1. ordered SbOBr0.5Cl0.5 (Pm): DFT-r2SCAN ΔHf -1.18 eV per atom
2. calcite-type magnesium carbonate: DFT-HSE06 ΔHf -2.12 eV per atom [experiment: formation enthalpy -1095.8 kJ/mol (magnesite, 298.15 K)]
3. MgNbC2O5 (C2/m): r2SCAN+rVV10 ΔHf -2.01 eV per atom
4. barium rhodium arsenide Ba6Rh2As (P-31m): DFT-r2SCAN ΔHf -0.48 eV per atom
5. KSnBO3 (P-3m1): DFT-r2SCAN ΔHf -2.10 eV per atom
6. thallium copper selenide TlCuSe (P4/nmm): DFT-HSE06 ΔHf -0.35 eV per atom [experiment: formation enthalpy -81.37 kJ/mol (298 K, EMF of cells with a Cu+ solid electrolyte)]
7. cesium potassium antimonide (Fm-3m): DFT-r2SCAN ΔHf -0.57 eV per atom
8. yttrium copper sulfide Y4CuS3 (I4/mmm): DFT-r2SCAN ΔHf -1.75 eV per atom
9. NaW2O2Br6 (Immm): r2SCAN+rVV10 ΔHf -1.28 eV per atom
10. Cd2ScAsO6 (R-3): DFT-HSE06 ΔHf -1.82 eV per atom
11. intermetallic Sc2Ni2Sn (P4/mbm): r2SCAN+rVV10 ΔHf -0.61 eV per atom
12. cerium samarium oxide Ce5Sm2O13 (R3m): DFT-r2SCAN ΔHf -3.68 eV per atom
13. niobium sulfide Nb8S (Amm2): DFT-r2SCAN ΔHf -0.24 eV per atom
14. intermetallic Sc2Sn7 (I-4m2): DFT-r2SCAN ΔHf -0.27 eV per atom
15. Pb2Re(CN)5 (Imm2): r2SCAN+rVV10 ΔHf 0.27 eV per atom
16. Ac2PI (R-3m): DFT (LDA) ΔHf -1.39 eV per atom
17. lithium beryllium arsenide LiBe2As2 (P-3m1): DFT-r2SCAN ΔHf -0.37 eV per atom
18. barium indium gallium oxide Ba2InGaO5 (Imma): DFT-r2SCAN ΔHf -2.47 eV per atom
19. α-LiFeO2-type lithium indium oxide: optB86b-vdW ΔHf -1.86 eV per atom
20. praseodymium oxyselenide (P-3m1): DFT-r2SCAN ΔHf -3.26 eV per atom
21. tantalum telluride TaTe3 (P21/m): r2SCAN+D4 ΔHf -0.29 eV per atom
22. GaSiTe (R-3m): r2SCAN+rVV10 ΔHf -0.25 eV per atom
23. barium calcium lead hydride BaCa2PbH2 (P-3m1): DFT-r2SCAN ΔHf -0.58 eV per atom
24. Zn2Si5O12 (P1): DFT-r2SCAN ΔHf -2.70 eV per atom
25. yttrium aluminum germanide Y5AlGe2 (Cmcm): DFT-r2SCAN ΔHf -0.74 eV per atom
26. LiSnAsTe (Pca21): DFT-PBEsol ΔHf -0.36 eV per atom
27. Cs2SnGeBr6 (P21/m): DFT-r2SCAN ΔHf -1.29 eV per atom
28. rubidium tin trichloride (P21/c): r2SCAN+rVV10 ΔHf -1.69 eV per atom
29. lanthanum tin antimonide LaSnSb2 (C2221): r2SCAN+rVV10 ΔHf -0.72 eV per atom
30. ZrBeB (Imma): r2SCAN+rVV10 ΔHf -0.66 eV per atom
31. LuHSe (P-6m2): DFT-r2SCAN ΔHf -1.52 eV per atom
32. calcium rhodium beryllium germanide CaRhBe4Ge2 (P4/mmm): DFT-r2SCAN ΔHf -0.18 eV per atom